Computed values

When GeSi3C6 (R3m) (at 0.5 GPa) is calculated with GFN1-xTB (tight binding), the D(E) averaged from about 0.2 eV below to about 0.2 eV above E_F is 0.162 states/eV per atom.

When monoclinic ordered CdBiS₂I₀.₅Br₀.₅ (#8) ((001)-plane biaxial strain: +3.6%) is calculated with r2SCAN, the calculated lowest direct bandgap is 1.956 eV.

When GaP0.25As0.75 (alloy, F-43m) is measured, the band gap is 1.72 eV (film, photoluminescence). We ran HSE06@PBE on orthorhombic ordered GaP₀.₂₅As₀.₇₅ (#38) (uniaxial [100] strain of +3.6%, laterally clamped) and found that its calculated lowest direct bandgap is 0.730 eV.

When tetragonal TiIrCoAl intermetallic (#99) is calculated with PBEsol (remark: without LO-TO splitting), the highest-frequency Γ mode without LO–TO splitting is 417 cm-1.

We ran PBE on trigonal Co₃Cu₄Al intermetallic (#156) and found that its net magnetization is 0.60 μB/atom.

As measured, PtSi (B31, Pnma) has a band gap of 0 eV (a metal, no gap). We ran WC on tetragonal PtSi (platinum monosilicide) (#129) and found that its calculated band-gap energy is 0.00 eV.

When In6Se7 (P21/m) is measured, a = 9.433, b = 4.068 Å (300 K, powder X-ray diffraction, on the paper's own axes). When monoclinic In₆Se₇ (indium selenide) (#11) is calculated with PBE, the lattice constant a is 9.620 angstrom, the b is 4.143 angstrom, the lattice parameter c is 18.07 angstrom, the mass per unit volume is 5.829 g/cc, the avg. NN distance r_NN is 2.755 angstrom and the lattice angle β of the conventional cell is 100.8 deg.

When monoclinic In₃Sn₂ intermetallic (#12) is calculated with PBE, the lattice constant a is 17.48 angstrom, the b is 4.673 angstrom, the lattice parameter c is 3.403 angstrom, the mass per unit volume is 7.043 g/cc, the avg. NN distance r_NN is 3.316 angstrom and the lattice angle β of the conventional cell is 99.32 deg.

Experiment gives LaTiO3 (Pm-3m) a volume of 12.05 Å³/atom (diffraction). When cubic perovskite lanthanum titanium trioxide is calculated with r2SCAN, the volume per atom is 12.2 Å³ per atom.

When BaAl4 (I4/mmm) (at 1 GPa) is calculated with r2SCAN, the calculated band-gap energy is 0.00 eV.

We ran r2SCAN on cubic TiTaFe₂ intermetallic (#225) (remark: doubtful) and found that its elastic Debye temperature θ_D is 412.8 K.

When orthorhombic Na₆Cl₅Br (#65) ((010)-plane biaxial strain: -1.5%) is calculated with r2SCAN, the m_e* is 0.39 m_0.

We ran PBEsol on cubic Cs₂AgYCl₆ (cesium silver yttrium chloride) (#225) and found that its total (electronic + ionic) dielectric constant is 11.2.

When rhombohedral ordered Cd₀.₈Hg₀.₂Te (#160) is calculated with Stillinger-Weber (force field), the modulus of rigidity (Hill average) is 18.73 GPa, the Hill-averaged Young's modulus is 49.00 GPa, the C11 is 69.74 GPa, the C12 is 30.23 GPa, the C13 is 27.72 GPa and the C33 is 72.13 GPa.

When orthorhombic Nb₂HfSi₆ (niobium hafnium silicide) (#21) is calculated with PET-OMat-S (machine-learned potential), the formation enthalpy is -0.51 eV atom⁻¹.

When trigonal ordered Sn₀.₂Si₀.₈C (#156) is calculated with PBE (remark: doubtful: it includes the strain energy of another functional's geometry), the formation enthalpy is 0.09 eV atom⁻¹.